At the HSE06 level, ordered Mg$_{0.25}$Zn$_{0.75}$O (space group Cmmm) shows a theoretical largest energy gap near the Fermi level of 3.101 eV and a theoretical HOMO-LUMO gap of 3.101 eV. In experiments on Mg0.25Zn0.75O (alloy, wurtzite, P63mc), the band gap is 3.8 eV (film, 300 K, optical absorption).
According to HSE06, PtS (space group P4$_{2}$/m) has a theoretical largest energy gap near the Fermi level of 1.298 eV and a theoretical HOMO-LUMO gap of 1.298 eV. When PtS (P42/mmc) is measured, the band gap is 0.64 eV (thermal gap).
According to DD-r2SCANH, a substitutional Cr impurity at the Mg site in wurtzite MgSe (space group P6$_{3}$mc) (1 out of 24) has a theoretical largest energy gap near the Fermi level of 3.213 eV, a theoretical HOMO-LUMO gap of 3.213 eV, a net spin magnetic moment per cell of 4 μB and a maximum spin magnetic moment on a single atom of 3.760 μB. In experiments on undoped MgSe (zinc blende, F-43m), the band gap is 4.05 eV (300 K).
According to r2SCAN0, Al$_{2}$As$_{7}$GaIn$_{4}$ (space group R3m) has a theoretical largest energy gap near the Fermi level of 1.549 eV and a theoretical HOMO-LUMO gap of 1.549 eV.
At the r2SCANh level, a neutral vacancy on the S sublattice (site 6 of 7) in Hf$_{2}$S$_{7}$SeSn$_{2}$ (space group Pm) (cell size N$_{atoms}$ = 24) shows a theoretical largest energy gap near the Fermi level of 0.879 eV and a theoretical HOMO-LUMO gap of 0.879 eV.
According to HSE06, O$_{3}$SnSr (space group C222$_{1}$) has a theoretical largest energy gap near the Fermi level of 3.735 eV and a theoretical HOMO-LUMO gap of 3.735 eV. Measurements on O3SnSr (Pnma) find a band gap of 4.1 eV.
According to HSE06, a substitutional Co impurity at the Si site in β-NaFeO2-type MgN$_{2}$Si (1 out of 8) has a theoretical largest energy gap near the Fermi level of 2.482 eV, a theoretical HOMO-LUMO gap of 2.482 eV, a net spin magnetic moment per cell of 5 μB and a maximum spin magnetic moment on a single atom of 3.058 μB. In experiments on undoped MgN2Si (Pna21), the band gap is 5.6 eV (X-ray emission and absorption).
According to M08-SO, As2Se5 (space group Fdd2) has a theoretical largest energy gap near the Fermi level of 4.714 eV and a theoretical HOMO-LUMO gap of 4.714 eV.
At the HSE06 level, a neutral N vacancy (site 2 of 4) in CaP2N4 (space group Cc) (28-atom cell) shows a theoretical largest energy gap near the Fermi level of 1.831 eV, a theoretical HOMO-LUMO gap of 1.440 eV, a net spin magnetic moment per cell of 1 μB and a maximum spin magnetic moment on a single atom of 0.186 μB.
At the HSE06+D3(BJ) level, Sb substituting for Sn (site 1 of 3) in HfSn3S3Se5 (space group P3m1) (1 in 9) (remark: doubtful) shows a theoretical largest energy gap near the Fermi level of 0.287 eV.
According to HSE06, a substitutional S impurity at the O site (4-fold site) in CaO$_{3}$Ti (space group Imma) (1 out of 24) has a theoretical largest energy gap near the Fermi level of 3.150 eV and a theoretical HOMO-LUMO gap of 3.150 eV. When undoped CaO3Ti (perovskite, Pnma) is measured, the band gap is 3.5 eV (approximate).
At the PBEsol level, a substitutional C impurity at the As site (site 2 of 2) in AsGa$_{2}$InP$_{2}$ (space group P3m1) (1 out of 6) shows a theoretical largest energy gap near the Fermi level of 0.655 eV and a theoretical HOMO-LUMO gap of 0.000 eV.
According to HSE06, ilmenite-type LiNbO$_{3}$ (space group R$\bar{3}$) has a theoretical largest energy gap near the Fermi level of 5.513 eV and a theoretical HOMO-LUMO gap of 5.513 eV. Experiment gives LiNbO3 (R3c) an optical gap of 3.85 eV (single crystal, congruent composition, absorption edge at 322 nm).
At the HSE06 level, Mo3Se4 (space group R-3) shows a theoretical largest energy gap near the Fermi level of 1.458 eV and a theoretical HOMO-LUMO gap of 0.156 eV. Experimentally, it has a band gap of 0 eV (Chevrel phase, a metal, no gap).
According to DD-RSH-CAM, GeI$_{4}$Pb (space group C2/m) has a theoretical largest energy gap near the Fermi level of 3.014 eV and a theoretical HOMO-LUMO gap of 3.014 eV.
At the DSH level, In8Te2Se3S3 (space group Pm) shows a theoretical largest energy gap near the Fermi level of 1.596 eV and a theoretical HOMO-LUMO gap of 1.596 eV.